{"compound": "HfGeS4", "space_group": "C2/m", "method": "HSE06", "calculated energy gap [eV]": 2.0}
{"compound": "tetragonal SrCrO₄ (strontium chromate(VI))", "space_group": "I4₁/amd", "method": "HSE06", "calculated energy gap [eV]": 3.9, "observed": "SrCrO4 (P21/c): band gap 2.44 eV (powder, UV-visible diffuse reflectance)"}
{"compound": "tetragonal BiEu₂O₂", "space_group": "I4/mmm", "method": "r2SCAN", "calculated energy gap [eV]": 0.0}
{"compound": "rhombohedral LuNaO₂", "space_group": "R-3m", "method": "HSE06", "calculated energy gap [eV]": 5.6}
{"compound": "hexagonal CsMgBr₃ (caesium magnesium bromide)", "space_group": "P6₃/mmc", "method": "HSE06", "calculated energy gap [eV]": 5.5}
{"compound": "NaMoO2(PO4)", "space_group": "Fddd", "method": "DD-r²SCANH with spin-orbit coupling", "calculated energy gap [eV]": 6.4}
{"compound": "NpAu2In", "space_group": "Fm-3m", "method": "r2SCAN", "calculated energy gap [eV]": 0.0}
{"compound": "ceria (ceric oxide)", "method": "r²SCAN+rVV10", "calculated energy gap [eV]": 2.2, "observed": "band gap 3.2 eV (approximate value)"}
{"compound": "orthorhombic ZnMgSe₂", "space_group": "Pna2₁", "method": "HSE06", "calculated energy gap [eV]": 3.1}
{"compound": "monoclinic Zr₃PbSi₄O₁₆", "space_group": "Cm", "method": "HSE06", "calculated energy gap [eV]": 3.5}
{"compound": "rhombohedral CuErH", "space_group": "R-3m", "method": "r2SCAN", "remark": "4f levels left out", "calculated energy gap [eV]": 0.0}
{"compound": "monoclinic Be₂ZnO₃", "space_group": "Cc", "method": "GW (G0W0 from r²SCAN)", "calculated energy gap [eV]": 6.6}
{"compound": "Li6SnGe2O9", "space_group": "C2/m", "method": "r2SCAN", "calculated energy gap [eV]": 4.7}
{"compound": "cubic ZrCu₄S₄", "space_group": "P-43m", "method": "HSE06", "calculated energy gap [eV]": 2.7}
{"compound": "Cs2PdBr4", "space_group": "P4/mmm", "method": "r²SCAN+rVV10", "calculated energy gap [eV]": 1.6}
{"compound": "cubic BiGaCa₆O₂", "space_group": "Fm-3m", "method": "r2SCAN", "calculated energy gap [eV]": 0.0}
{"compound": "tetragonal Be₂BaN₂", "space_group": "I4/mcm", "system": "start: r²SCAN", "method": "GW (G0W0 from r²SCAN)", "calculated energy gap [eV]": 2.7}
{"compound": "orthorhombic SnInRh", "space_group": "Fmmm", "method": "r2SCAN", "calculated energy gap [eV]": 0.0}
{"compound": "monoclinic Cd₂CaTeO₆", "space_group": "Pc", "method": "HSE06", "calculated energy gap [eV]": 3.0}
{"compound": "PrNiAs2", "space_group": "P21/m", "method": "PBEsol", "remark": "4f levels left out", "calculated energy gap [eV]": 0.0}
{"compound": "orthorhombic AlNi₄La", "space_group": "Cmmm", "method": "r2SCAN", "calculated energy gap [eV]": 0.0}
{"compound": "orthorhombic HfCuTlS₃", "space_group": "Cmcm", "method": "HSE06", "calculated energy gap [eV]": 1.7}
{"compound": "AlB2-type scandium diboride", "method": "PBE", "calculated energy gap [eV]": 0.0, "observed": "band gap 0 eV (a metal, no gap)"}
{"compound": "monoclinic ScMgNaBr₆", "space_group": "C2", "method": "r²SCAN+rVV10", "calculated energy gap [eV]": 3.6}
{"compound": "orthorhombic AuBaAs", "space_group": "Cmcm", "method": "r²SCAN+rVV10", "calculated energy gap [eV]": 0.0}
{"compound": "monoclinic Cu₂Pb₃Si₂S₈", "space_group": "C2", "method": "HSE06", "calculated energy gap [eV]": 2.1}
{"compound": "cubic OsCa₂H₆", "space_group": "Fm-3m", "system": "start: r²SCAN", "method": "GW (G0W0 from r²SCAN)", "calculated energy gap [eV]": 4.5}
{"compound": "triclinic PbSb₂F₁₂", "space_group": "P-1", "method": "HSE06", "calculated energy gap [eV]": 6.8}
{"compound": "monoclinic AsTeI", "space_group": "P2₁/m", "method": "HSE06", "calculated energy gap [eV]": 1.3}
{"compound": "CaBe3O4", "space_group": "Ama2", "method": "DD-r²SCANH", "calculated energy gap [eV]": 7.4}
{"compound": "WOSe2", "space_group": "Cmme", "method": "HSE06", "calculated energy gap [eV]": 1.2}
{"compound": "monoclinic CuBSeS", "space_group": "Cc", "method": "HSE06", "calculated energy gap [eV]": 2.4}